Calculated properties

Calculations on LaAu3(CN)6·3H2O [P63/mcm] with r2SCAN + spin-orbit coupling yield a r2SCAN gap with SOC of 1.56 eV.
Calculations on C18H9Cl2N3O3 [P-1] with r2SCAN + spin-orbit coupling yield a r2SCAN gap with SOC of 3.11 eV.
Calculations on Al2BaP2 [P21/c] with r2SCAN + spin-orbit coupling yield a r2SCAN gap with SOC of 1.29 eV.
With r2SCAN + spin-orbit coupling, we obtain for Ni5V3Sb5 [C2] a r2SCAN gap with SOC of 0.47 eV.
With r2SCAN + spin-orbit coupling, we obtain for SnInSe3 [P-31m] a r2SCAN gap with SOC of 0.41 eV.
Calculations on C15H12F2O2 [P-1] with r2SCAN + spin-orbit coupling yield a r2SCAN gap with SOC of 3.24 eV.
With r2SCAN + spin-orbit coupling, we obtain for C13H13N5O6 [P-1] a r2SCAN gap with SOC of 2.34 eV.
With r2SCAN + spin-orbit coupling, we obtain for TlTaO3 [P-31c] a r2SCAN gap with SOC of 2.28 eV.
With r2SCAN + spin-orbit coupling, we obtain for Sr3OTe2 [C2/c] a r2SCAN gap with SOC of 2.68 eV.
Calculations on Ca4Sb2Te [I-42d] with r2SCAN + spin-orbit coupling yield a r2SCAN gap with SOC of 1.40 eV.
With r2SCAN + spin-orbit coupling, we obtain for NH4Cl·NH3 [Pca21] a r2SCAN gap with SOC of 5.36 eV.
Calculations on SnCaO2S [P4mm] with r2SCAN + spin-orbit coupling yield a r2SCAN gap with SOC of 1.20 eV.
With r2SCAN + spin-orbit coupling, we obtain for CsRbB2H8 [P-3m1] a r2SCAN gap with SOC of 6.70 eV.
With r2SCAN + spin-orbit coupling, we obtain for ScCuS2 [Pnma] a r2SCAN gap with SOC of 1.40 eV. When ScCuS2 (P3m1) is measured, the band gap is 1.8 eV (optical absorption).
With r2SCAN + spin-orbit coupling, we obtain for TaBiSr2O6 [C2/m] a r2SCAN gap with SOC of 2.15 eV.
With r2SCAN + spin-orbit coupling, we obtain for MgNa2GeS4 [I-4] a r2SCAN gap with SOC of 3.43 eV.